DFT results

1. graphite (carbon) in P6₃/mmc, #194: vdW-DF2 volume 9.2 Å3/atom; vs experimental value: volume = 8.82 Å³/atom (diffraction)
2. monoclinic O₈TaTiV₂ in P2/m, #10: r2SCAN (remark: doubtful: it includes the strain energy of another functional's geometry) ΔE_f -2.93 eV atom⁻¹